Calculated properties

- A15 trivanadium silicide: r2SCAN volume 12.8 Å³ per atom; vs expt.: volume = 13.30 Å³/atom (diffraction)
- Pb2SeTe (Pmn21): LDA (VWN) calculated band gap 0.41 eV; vs expt.: PbSe0.5Te0.5 (alloy, Fm-3m): band gap = 0.3 eV (300 K, optical gap)
- Ti2Se3Te (P-6m2), -2.4% uniaxial strain along [0001]: LDA calculated band gap 0.00 eV
- Ti6NiAl (Pm-3): LDA (remark: doubtful: it includes the strain energy of another functional's geometry) formation energy -0.21 eV per atom
- CdMnSSe (Pmm2): PBEsol+SOC magnetic moment 1.25 μB per atom
- O (P42/mnm), at 1.5 GPa: TASK magnetic moment 1.00 μB per atom
- KLaZrSnO6 (P-421m): PBEsol volume 13.5 Å³ per atom
- HfZrIrCo (F-43m): MACE-MPA-0 (machine-learned potential) (remark: not the ground state) shear modulus (Hill average) 40.53 GPa, Young's modulus (Hill average) 112.4 GPa, elastic constant C11 208.3 GPa, elastic constant C12 144.7 GPa, elastic constant C44 47.67 GPa, Poisson's ratio (Hill average) 0.387
- MnFeCo16 (C2/m): PBEsol density of states within about 0.4 eV of the Fermi level 1.196 states/eV per atom, spin polarisation near the Fermi level -40.36 %, largest spin moment on one atom 2.731 μB
- Ba2InO3Br (P4/nmm): PBEsol electron effective mass 0.33 electron masses
- CoCu (Pmma), at 20 GPa: HSE06 density of states within about 0.2 eV of the Fermi level 0.209 states/eV per atom, spin polarisation near the Fermi level 1.24 %, largest spin moment on one atom 2.158 μB
- HfTi2PdNi3P4 (Pm), at 6 GPa: r2SCAN longest distance from Ni to its first shell of neighbours 2.857 Å, change in volume -3.245 %
- Sr2OTe (P4/nmm), at 4 GPa: MGGAC onset of strong absorption (10 per μm) 3.790 eV, reflectance at 589 nm 14.54 %, refractive index at 589 nm 2.233, extinction coefficient at 589 nm 0.000, refractive index at 193 nm 2.428, extinction coefficient at 193 nm 1.157
- SnIBr2 (C2/m): MACE-MPA-0+D3(BJ) (machine-learned potential) (remark: without LO-TO splitting) highest zone-center phonon 260 cm⁻¹
- Fe3Co3Pt2 (Fmmm): PBEsol+DMFT largest lasting moment of a d shell in the paramagnet 2.255 μB, largest instantaneous moment of a d shell 2.627 μB
- InGa5Sb3As3 (Pmm2): r2SCAN density 5.463 g/cm³, mean distance to the nearest neighbour 2.541 Å, lattice constant a 4.221 Å, lattice constant b 12.78 Å, lattice constant c 5.935 Å, mean distance from the Sb site to its 4 nearest neighbours 2.680 Å
- Ba3Ta2CrO9 (P-3m1): MACE-MPA-0 (machine-learned potential) (remark: without LO-TO splitting) highest zone-center phonon 634 cm⁻¹
- Ag4InSn2Sb (Pmm2): r2SCAN (remark: doubtful: it relaxed to a cell whose proportions differ from the given one's by over 8%) formation energy 0.11 eV per atom
- P2S3 (P21/c), on the lattice of As2S3: LDA hole mass (harmonic mean over directions) 1.531 m_e
- PtNiCuAl (Pmmm): PBEsol density of states within about 0.2 eV of the Fermi level 0.267 states/eV per atom, mean Fermi velocity 4.564 10⁵ m/s
- α-magnesium sesquicarbide, +2% biaxial strain in the (001) plane: r²SCANh calculated band gap 2.31 eV
- Sr3Cu2Fe2O5Se2 (I4/mmm): TASK density of states within about 0.4 eV of the Fermi level 0.145 states/eV per atom, spin polarisation near the Fermi level -62.48 %, largest spin moment on one atom 4.144 μB; vs expt.: ordered moment = 3.6 μB (for Fe, 2 K, neutron powder diffraction)
- COSe (R3m), +3% biaxial strain in the (10-10) plane: rVV10 electron effective mass 1.33 electron masses
- L10 NiFe (P4/mmm): PBEsol (remark: not the ground state) magnetic moment 0.00 μB per atom; vs expt.: Fe0.5Ni0.5 (alloy, Fm-3m): saturation moment per atom = 1.69 μB (experimental value quoted from Swartzendruber et al.)